CdSnO2 in P4mm, at 4.5 GPa
functional: TASK
electron band mass: 0.35 m₀

gallium aluminum indium nitride Ga3AlIn2N6 in P31m, uniaxially strained by +1.5% along [1-100]
functional: r²SCAN
electron band mass: 0.16 m₀

Fe2CoPd intermetallic in P2/m
functional: LDA
N(E) within ~0.2 eV of EF: 1.061 states/eV per atom
Fermi velocity averaged over the Fermi surface: 2.582 10⁵ m/s
DOS spin polarization near EF: -68.66 %
maximum site-projected spin moment: 2.637 Bohr magnetons

magnesium cadmium zinc oxide MgCdZnO3 in Cm
functional: PBEsol+U
remark: doubtful
directional harmonic mean hole mass ⟨1/mh*⟩⁻¹: 0.666 m₀

HgSiSb2 in P4/mmm
functional: MACE-MPA-0 (machine-learned potential)
mean atomic volume: 27.7 Å³/atom

indium gallium aluminum nitride InGaAl2N4 in P3m1, uniaxially strained by +1% along [1-100]
functional: GW (G0W0 from PBEsol)
calculated lowest direct bandgap: 2.297 eV

spinel cadmium thiochromite in Fd-3m, (001) biaxial strain, ε∥ = +1%, ε⊥ = 0
functional: PBE
maximum site-projected spin moment: 2.741 Bohr magnetons
strain energy Es: 2.141 meV per atom
average in-plane stress (tensile positive): 1.714 GPa
observed: unstrained CdCr2S4 (normal cubic spinel, Fd-3m): ordered moment 3 μB (single crystal, for Cr, 2 K, SQUID magnetometry)

NaCl-type magnesium telluride, uniaxially strained by +1% along [111]
functional: HSE06@PBE
calculated band-gap energy: 1.06 eV
observed: unstrained MgTe (phase not stated): band gap 3.49 eV

yttrium orthoniobate (YNbO4) in Cmmm
functional: GW (G0W0 from PBEsol)
calculated lowest direct bandgap: 3.962 eV
observed: YNbO4 (monoclinic fergusonite, C2/c): band gap 4.55 eV (powder, UV-vis diffuse reflectance)

molybdenum sulfoselenide (MoSeS) in C2/m, (100) biaxial strain, ε∥ = +2%, ε⊥ = 0
functional: r2SCAN+D3(BJ)
calculated band-gap energy: 0.75 eV
observed: MoSeS (P3m1): optical gap 1.78 eV (film, 1 layer, 0 K, photoluminescence of the neutral exciton)

titanium copper oxide TiCu3O4 in P2/m, under an applied pressure of 1.5 GPa
functional: LAK
calculated band-gap energy: 0.61 eV
observed: TiCu3O4 (phase not stated) at ambient pressure: optical gap 2.15 eV (powder, Tauc plot with exponent 1/2, UV-Vis DRS Tauc plot)

tungsten molybdenum niobium oxide WMoNbO9 in P4mm
functional: PBE
N(E) within ~0.4 eV of EF: 0.326 states/eV per atom